SiTe2 (I-42d), +1.6% uniaxial strain along [001] | DFT (PBEsol) | volume 32.3 Å³/atom
MgSiO3 (P21/m) | r2SCAN+D3(BJ) | volume 11.0 Å³/atom; vs experimental value: MgSiO3 (Pbca): volume = 10.40 Å³/atom (diffraction)
Al2ZrO5 (Cmcm), -0.5% biaxial strain in the (001) plane | DFT (PBEsol) | volume 11.1 Å³/atom
Al3GaSb4 (P-43m) | r2SCAN meta-GGA | volume 29.3 Å³/atom
ZrAuIn (P63mc) | DFT (PBEsol) | volume 20.4 Å³/atom
Hg2As3P (Pc) | HSE06 hybrid DFT | volume 26.4 Å³/atom
6H-PbI2 (P3m1) | DFT-LDA | volume 39.1 Å³/atom; vs experimental value: volume = 41.84 Å³/atom (diffraction)
Mg2GeSiAs4 (I-4) | LAK | volume 24.8 Å³/atom
AgAlO2 (Pna21) | PET-OMAD-S+D3(BJ) (machine-learned potential) | volume 12.3 Å³/atom; vs experimental value: volume = 12.73 Å³/atom (diffraction)
MgTiCuZn (F-43m) | r2SCAN meta-GGA | volume 15.1 Å³/atom
CdHgZn2S4 (R3m) | DFT (PBEsol) | volume 22.0 Å³/atom
Sc3CoIn2 (P4/mmm), +1.2% biaxial strain in the (110) plane | HSE06 hybrid DFT | volume 20.8 Å³/atom
Pb4S2SeTe (I-42m) | HSE06 hybrid DFT | volume 39.7 Å³/atom
AgPdSn (Imm2) | PET-OMat-S (machine-learned potential) | volume 18.7 Å³/atom
ScZn2SbO6 (R3) | r2SCAN+rVV10 | volume 11.0 Å³/atom
Mg3NF3 (Pm-3m) | PET-OMAD-S (machine-learned potential) | volume 10.7 Å³/atom; vs experimental value: volume = 10.71 Å³/atom (diffraction)
Fe2P-type BaI2 | r2SCAN meta-GGA | volume 42.7 Å³/atom; vs experimental value: BaI2 (Pnma): volume = 42.18 Å³/atom (diffraction)
GaAlSb2 (R3m) | WC | volume 28.8 Å³/atom
Cs2TeO4 (I4/mmm) | mBEEF | volume 19.1 Å³/atom
Mo3N (P6322) | r2SCAN+SOC | volume 13.1 Å³/atom
ScAl2N3 (I-4m2), -0.75% uniaxial strain along [100] | r2SCAN meta-GGA | volume 11.7 Å³/atom
AlB4P5 (R3m) | HISS | volume 13.0 Å³/atom
cubic perovskite SrSiO3, -1.6% uniaxial strain along [110] | PET-MAD-S 1.6 (machine-learned potential) | volume 9.7 Å³/atom; vs experimental value: unstrained SrSiO3 (C2/c): volume = 14.92 Å³/atom (293 K, diffraction)
SnSi3 (Pmmn) | DFT (PBEsol) | volume 23.2 Å³/atom